Simulation summary

## ordered In0.75Ga0.25As (Amm2, no. 38), neutral vacant arsenic site (next to 2 Ga and 2 In), 32-atom cell
r2SCAN+D3(BJ)-ATM results
remark: doubtful
total spin moment per cell: 0.404 μ_B
largest local magnetic moment (spin contribution): 0.048 μ_B

## Ti2NbN3 (I4/mmm, no. 139)
DFT-PBE results
volume: 10.0 Å^3/atom

## CoFe (Cmmm)
DFT (LDA) results
DOS near E_F (about ±0.2 eV): 0.855 states/eV per atom
average v_F: 3.739 10⁵ m/s
DOS spin polarization near E_F: -65.26 %
largest local magnetic moment (spin contribution): 2.670 μ_B
observed: Fe0.5Co0.5 (alloy): ordered moment = 2.9 μB (for Fe, neutron diffraction)

## Nb (I4/mmm, no. 139), neutral niobium self-interstitial, under +1.5% of biaxial strain in the (001) plane, 32-atom cell
DFT-PBEsol results
maximum atomic displacement in the host lattice: 1.153 Å

## B31 NiSi, (001) face, 11.2 Å film
DFT-PBE results
surface energy per unit area: 1.82 J/m^2

## TaSiC2 (P3m1, no. 156)
DFT-PBEsol results
remark: doubtful: the average over energy may be far from the value at the Fermi level itself, and can even change the other way
DOS near E_F (about ±0.4 eV): 0.241 states/eV per atom

## δ′-Ti2N, (001) face, 6.7 Å film
PET-OMAD-S (machine-learned potential) results
surface energy per unit area: 1.89 J/m^2

## ordered ZnTe0.25Se0.25S0.5 (P-42m, no. 111)
MACE-MPA-0 (machine-learned potential) results
volume: 23.4 Å^3/atom

## ferroelectric LiTaO3 (R3c), (11-20) surface, 10.3 Å film
DFT-PBEsol results
E_vac − E_VBM: 6.79 eV

## ordered In0.25Ga0.75As (Cm, no. 8), (010) face, 10.4 Å film
WC results
electron affinity χ: 4.16 eV

## diamond cubic Si (Fd-3m, no. 227), (110) face, 15.5 Å film, hydrogen-capped
HSE06@PBE results
computed bandgap: 1.51 eV
observed: bulk Si (Fd-3m): band gap = 1.1 eV (bulk)

## MoPt2-type VPt2 (Immm, no. 71), (001) face, 12.6 Å film
WC results
computed bandgap: 0.00 eV

## B1 CsCl, (110) face, 7.3 Å film
DFT (LDA) results
electron affinity χ: 1.73 eV

## RuB2 (Pmmn, no. 59)
rVV10 results
DOS near E_F (about ±0.2 eV): 0.217 states/eV per atom

## WVS3Se (P3m1)
DFT-PBE results
DOS near E_F (about ±0.4 eV): 0.249 states/eV per atom
DOS spin polarization near E_F: -17.50 %
largest local magnetic moment (spin contribution): 0.977 μ_B

## 3R-MoSSe (R3m, no. 160), ultrathin sheet, 2 layers
SevenNet-0+D3(BJ) (machine-learned potential) results
energy of cleavage: 0.50 J/m^2

## YGaAl2O6 (R3, no. 146)
DFT-PBE results
density ρ: 4.956 g/cm^3
mean distance to the closest neighbouring atom: 1.950 Å
cell parameter a: 5.152 Å
lattice parameter c: 13.49 Å
average distance d_avg from Ga to the 6 nearest atoms: 2.026 Å
average distance d_avg from Y to the 6 nearest atoms: 2.297 Å

## PtNiGe2 (Pmc21, no. 26)
DFT-PBEsol results
DOS near E_F (about ±0.2 eV): 0.267 states/eV per atom

## B33 ZrNi, (001) face, 10.2 Å film
DFT-PBE results
surface energy per unit area: 1.85 J/m^2

## rock-salt LiCl (Fm-3m)
DFT-PBEsol results
mean clamped-ion dielectric constant: 3.069
direction-averaged n(0): 1.752
optical birefringence (extraordinary minus ordinary): 0.000
observed: electronic permittivity = 2.7 (rocksalt, long-wavelength electronic), refractive index = 1.662 (at 589.3 nm, immersion method)

## ZrPtSi2 (Pmn21, no. 31), (100) face, 4.1 Å film
rev-vdW-DF2 results
DOS near E_F (about ±0.2 eV): 0.453 states/eV per atom

## RuCuAl4 (R-3m, no. 166), neutral vacant copper site, 24-atom cell, from the pure elements
SevenNet-0 (machine-learned potential) results
energy of formation: 0.87 eV

## Nb4C3 (R-3m), (11-20) surface, 6.2 Å film
PET-OMat-S (machine-learned potential) results
surface energy per unit area: 2.82 J/m^2

## RuIr (P-3m1)
LDA (VWN) results
DOS near E_F (about ±0.2 eV): 0.847 states/eV per atom